We ran r2SCAN meta-GGA on rhombohedral Pd₄In₃ in R-3 (+2.25% uniaxial deformation along [1-100]) and found that its volume per atom is 17.2 A^3/atom. We ran r2SCAN+D3(BJ) on InGa3Tl4Se8 in P3m1 and found that its volume per atom is 28.1 A^3/atom. When C22H18B2 (P21/c) at ambient pressure is measured, the volume is 9.31 Å³/atom (108 K, diffraction). When monoclinic C₂₂H₁₈B₂ in P2₁/c (at 4 gigapascals) is calculated with r2SCAN+D3(BJ), the volume per atom is 7.6 A^3/atom. When Sc2Si3 in Immm is calculated with DFT (PBEsol), the volume per atom is 16.6 A^3/atom. When orthorhombic Sc₃SbIn₂F₁₄ in Imm2 (at 20 gigapascals) is calculated with DFT (PBEsol), the volume per atom is 12.5 A^3/atom. When Ag3Au3In2 in C2 (+3% biaxial strain in the (001) plane) is calculated with MACE-MPA-0 (machine-learned potential), the volume per atom is 19.4 A^3/atom. We ran DFT (PBEsol) on tetragonal Pb₂Cu₂CoO₂S₂ in I4/mmm and found that its volume per atom is 15.4 A^3/atom. We ran r2SCAN meta-GGA on KBrI6 in R-3m (remark: doubtful: it relaxed to a cell whose proportions differ from the given one's by over 8%) and found that its volume per atom is 49.9 A^3/atom. When triclinic C₁₀H₈Br₂F₂Sb₂Pt in P-1 (biaxially strained by +2% in the (100) plane) is calculated with rVV10, the volume per atom is 14.0 A^3/atom. When tetragonal Cu₃SbTe₄ in I-42m (biaxially strained by +1% in the (001) plane) is calculated with r2SCAN meta-GGA, the volume per atom is 28.1 A^3/atom. We ran DFT (PBEsol) on tetragonal TaGeNi₁₂Ga₂ in I4/mmm and found that its volume per atom is 11.2 A^3/atom. When Ag2Ga2SSe3 in P1 (P1 order with 67% unlike pairs) is calculated with DFT (PBEsol), the volume per atom is 23.4 A^3/atom. We ran r2SCAN meta-GGA on Ti3Au3Zn3Al2Ga in P-1 (P-1 order with 67% unlike pairs) and found that its volume per atom is 15.6 A^3/atom. We ran PET-OMat-S (machine-learned potential) on monoclinic SnGe₅S₆ in P2/m and found that its volume per atom is 20.9 A^3/atom. We ran PET-MAD-S 1.6 (machine-learned potential) on Fr2NaLiSe2 in P-4m2 (-3% uniaxial strain along [100]) and found that its volume per atom is 32.7 A^3/atom. When Ag4CuCl5 in R3m (+2.4% biaxial strain in the (0001) plane) is calculated with DFT (PBEsol), the volume per atom is 23.9 A^3/atom.